formula  symmetry  functional  average volume per atom [Å³/atom]  experimental value
AlBSb2  P-4m2, No. 115  DFT (PBEsol)  23.3  -
Au3PdSr2Ge4  C222, No. 21  DFT (PBEsol)  20.6  -
SnGeO4  Pmn2_1, No. 31  DFT (PBEsol)  10.8  -
SnHfSr2O6  Pmna, No. 53  MACE-MPA-0 (machine-learned potential)  13.8  -
AlGa4N5  Imm2, No. 44  SevenNet-0 (machine-learned potential)  11.5  -
GaScAs2  P3m1, No. 156  PET-MAD-S 1.6 (machine-learned potential)  25.7  -
ZrTiSi2O8  I-4, No. 82  MACE-MPA-0 (machine-learned potential)  9.7  -
Ta2HfC3  I4/mmm, No. 139  rev-vdW-DF2  11.4  -
zinc diphosphide (ZnP2)  I4_122, No. 98  PET-OMAD-S (machine-learned potential)  18.0  ZnP2 (P41212): volume 19.99 Å³/atom (diffraction)
indium (In)  Fm-3m, No. 225  PET-OMat-S (machine-learned potential)  27.5  In (I4/mmm): volume 26.14 Å³/atom (diffraction)
CsCl-type CdSr  -  MACE-MPA-0 (machine-learned potential)  33.9  volume 32.07 Å³/atom (diffraction)
HfAg2BaO4  C2/m, No. 12  DFT (PBEsol)  17.6  -
Si5Ge3  P-43m, No. 215  MACE-MPA-0 (machine-learned potential)  21.4  -
BiZn2Ba4Sb3  Cm, No. 8  DFT (PBE)  37.3  -
rock-salt PbTe  Fm-3m  r2SCAN meta-GGA  34.9  volume 33.60 Å³/atom (diffraction)
Hg6ScZr  P-6m2, No. 187  MACE-MPA-0 (machine-learned potential)  22.1  -
ZnMg4O5  R-3m, No. 166  DFT (PBE)  9.7  -
fluorite-type magnesium fluoride  -  PET-MAD-S 1.6 (machine-learned potential)  9.9  MgF2 (P42/mnm): volume 10.87 Å³/atom (diffraction)
In2GaAlSe3S3  P1  PBE+D4+SOC  21.5  -
SnZn2SiO6  R3, No. 146  rigid-ion Morse (force field)  10.1  -
Sc2Pt3Si2  Pbam  SevenNet-0 (machine-learned potential)  16.3  volume 15.87 Å³/atom (298 K, diffraction)
Zn2SSe  R3m  PET-MAD-S 1.6 (machine-learned potential)  21.1  -
GaBAs2  P-4m2  DFT (PBE)  18.5  -
ZrHf2Lu  P-6m2, No. 187  DFT (PBEsol)  22.9  -